Calculated properties

Within PBEsol, double perovskite Ba2CdWO6 in Fm-3m is found to have a calculated density of 7.652 g/cm3, a mean distance to the closest neighbouring atom of 2.160 Å, an a-axis length of 8.334 Å and an average distance from the Cd site to its 6 nearest neighbors of 2.245 Å.

hexagonal Hg2Y in P6/mmm, No. 191 was studied in r²SCAN, where its calculated density equals 11.30 g/cm3, its mean distance to the closest neighbouring atom equals 2.979 Å, its a-axis length equals 4.870 Å, its unit-cell edge length c equals 3.507 Å and its average distance from the Y site to its 14 nearest neighbors equals 3.341 Å. In the lab, it shows a = 4.771, c = 3.536 Å (diffraction).

rock-salt CaTe in Fm-3m, No. 225 (+1% biaxial strain in the (001) plane) was studied in PBEsol, where its calculated density equals 4.396 g/cm3, its mean distance to the closest neighbouring atom equals 3.137 Å, its d_min(Te–first shell) equals 3.137 Å, its d_max from Te to its first coordination shell equals 3.177 Å and its strain component in the direction normal to (001) equals -0.280 %. In the lab, unstrained CaTe (B1, Fm-3m) shows a density of 4.33 g/cm³.

Within PBEsol, AlBAs2 in R3m is found to have a calculated density of 4.286 g/cm3, a mean distance to the closest neighbouring atom of 2.180 Å, an a-axis length of 3.678 Å, a unit-cell edge length c of 18.61 Å and a mean first-shell distance at the As site of 2.239 Å.

cubic CuScSn in F-43m, No. 216 was studied in r²SCAN, where its calculated density equals 6.322 g/cm3, its mean distance to the closest neighbouring atom equals 2.686 Å, its a-axis length equals 6.203 Å and its average distance from the Cu site to its 8 nearest neighbors equals 2.686 Å.

Within PBEsol, Ga2AlN3 in I-4m2 is found to have a calculated density of 5.208 g/cm3, a mean distance to the closest neighbouring atom of 1.921 Å, an a-axis length of 3.156 Å, a unit-cell edge length c of 13.35 Å and an average distance from the Ga site to its 4 nearest neighbors of 1.947 Å.

trigonal Al2AsP in P3m1, No. 156 was studied in PBEsol, where its calculated density equals 3.065 g/cm3, its mean distance to the closest neighbouring atom equals 2.395 Å, its a-axis length equals 3.934 Å, its unit-cell edge length c equals 6.464 Å and its average distance from the As site to its 4 nearest neighbors equals 2.440 Å.

hexagonal AsKPb in P63/mmc, No. 194 was studied in PBEsol, where its calculated density equals 5.258 g/cm3, its mean distance to the closest neighbouring atom equals 3.140 Å, its a-axis length equals 4.928 Å, its unit-cell edge length c equals 9.646 Å and its average distance from the Pb site to its 3 nearest neighbors equals 2.845 Å.

Within PBEsol, hexagonal PTi in P63/mmc, No. 194 is found to have a calculated density of 4.269 g/cm3, a mean distance to the closest neighbouring atom of 2.486 Å, an a-axis length of 3.445 Å, a unit-cell edge length c of 5.968 Å and an average distance from the Ti site to its 6 nearest neighbors of 2.486 Å. As measured, PTi (phase not stated) has a density of 4.08 g/cm³ (hexagonal).

normal spinel Al2MgO4 (-1% uniaxial strain along [001]) was studied in PBEsol, where its calculated density equals 3.558 g/cm3, its mean distance to the closest neighbouring atom equals 1.919 Å, its d_min(O–first shell) equals 1.915 Å, its d_max from O to its first coordination shell equals 1.943 Å and its mean transverse strain ε_trans equals 0.370 %. Measurements on unstrained Al2MgO4 (spinel, Fd-3m) find a density of 3.58 g/cm³ (transparent ceramic).

Within r²SCAN, cubic F6NaRb2Rh in Fm-3m, No. 225 is found to have a calculated density of 4.507 g/cm3, a mean distance to the closest neighbouring atom of 2.217 Å, an a-axis length of 8.460 Å and an average distance from the Rb site to its 12 nearest neighbors of 2.994 Å. In the lab, it shows a density of 4.42 g/cm³ (elpasolite, powder) and a = 8.492 Å (diffraction).

trigonal As2SrZn2 in P-3m1, No. 164 was studied in PBEsol, where its calculated density equals 5.588 g/cm3, its mean distance to the closest neighbouring atom equals 2.641 Å, its a-axis length equals 4.191 Å, its unit-cell edge length c equals 7.194 Å and its average distance from the As site to its 4 nearest neighbors equals 2.539 Å. In experiments on it, a = 4.223, c = 7.268 Å (powder X-ray diffraction).

trigonal CaCd2Sb2 in P-3m1, No. 164 was studied in PBEsol, where its calculated density equals 6.048 g/cm3, its mean distance to the closest neighbouring atom equals 2.931 Å, its a-axis length equals 4.639 Å, its unit-cell edge length c equals 7.489 Å and its average distance from the Sb site to its 7 nearest neighbors equals 3.023 Å. As measured, CaCd2Sb2 (P-3m1) has a = 4.649, c = 7.597 Å (diffraction).

AlRhCu6 in P-6m2 was studied in PBEsol, where its calculated density equals 8.861 g/cm3, its mean distance to the closest neighbouring atom equals 2.553 Å, its a-axis length equals 5.147 Å, its unit-cell edge length c equals 4.176 Å and its average distance from the Al site to its 12 nearest neighbors equals 2.573 Å.

Within PBEsol, trigonal Ag3Sn in P-3m1, No. 164 is found to have a calculated density of 9.770 g/cm3, a mean distance to the closest neighbouring atom of 2.864 Å, an a-axis length of 3.072 Å, a unit-cell edge length c of 9.197 Å and an average distance from the Sn site to its 12 nearest neighbors of 3.029 Å. In the lab, Ag3Sn (Pmmn) shows a density of 9.83 g/cm³ (aged filings).

Within PBEsol, trigonal N2SrZn2 in P-3m1, No. 164 is found to have a calculated density of 6.176 g/cm3, a mean distance to the closest neighbouring atom of 2.220 Å, an a-axis length of 3.513 Å, a unit-cell edge length c of 6.198 Å and an average distance from the N site to its 4 nearest neighbors of 2.133 Å.

hexagonal AlP2 in P6/mmm, No. 191 was studied in r²SCAN, where its calculated density equals 3.187 g/cm3, its mean distance to the closest neighbouring atom equals 2.515 Å, its a-axis length equals 4.065 Å, its unit-cell edge length c equals 3.238 Å and its average distance from the P site to its 3 nearest neighbors equals 2.347 Å.

Within r²SCAN, stannite Cu2CdSiTe4 in I-42m is found to have a calculated density of 5.764 g/cm3, a mean distance to the closest neighbouring atom of 2.596 Å, an a-axis length of 6.149 Å, a unit-cell edge length c of 11.86 Å and an average distance from the Si site to its 4 nearest neighbors of 2.555 Å. When it is measured, the density is 5.86 g/cm³ (stannite, 300 K, X-ray) and a = 6.073 Å (tetragonal).

Within PBEsol, L21 AlPd2Sc is found to have a calculated density of 7.538 g/cm3, a mean distance to the closest neighbouring atom of 2.731 Å, an a-axis length of 6.307 Å and an average distance from the Al site to its 8 nearest neighbors of 2.731 Å.

TaWMoC2 in R3m was studied in PBEsol, where its calculated density equals 13.61 g/cm3, its mean distance to the closest neighbouring atom equals 2.134 Å, its a-axis length equals 3.056 Å, its unit-cell edge length c equals 21.94 Å and its average distance from the W site to its 6 nearest neighbors equals 2.181 Å.

orthorhombic MoN4NbTi2 in Cmmm, No. 65 was studied in r²SCAN, where its calculated density equals 7.089 g/cm3, its mean distance to the closest neighbouring atom equals 2.146 Å, its a-axis length equals 6.062 Å, its b-axis length equals 8.604 Å, its unit-cell edge length c equals 3.060 Å and its average distance from the Mo site to its 6 nearest neighbors equals 2.161 Å.

Within PBEsol, hexagonal B2TaV in P-6m2, No. 187 is found to have a calculated density of 8.037 g/cm3, a mean distance to the closest neighbouring atom of 2.148 Å, an a-axis length of 3.721 Å, a unit-cell edge length c of 4.368 Å and an average distance from the B site to its 5 nearest neighbors of 2.163 Å.

rhombohedral BiRbS2 in R-3m, No. 166 was studied in PBEsol, where its calculated density equals 5.311 g/cm3, its mean distance to the closest neighbouring atom equals 2.951 Å, its a-axis length equals 4.120 Å, its unit-cell edge length c equals 22.88 Å and its average distance from the Rb site to its 6 nearest neighbors equals 3.282 Å.

Be in P63/mmc was studied in PBEsol, where its calculated density equals 1.905 g/cm3, its mean distance to the closest neighbouring atom equals 2.208 Å, its a-axis length equals 2.255 Å, its unit-cell edge length c equals 3.567 Å and its average distance from the Be site to its 12 nearest neighbors equals 2.232 Å. When it is measured, the density is 1.84 g/cm³ (α, hexagonal) and a = 2.28, c = 3.58 Å (hcp, 298 K).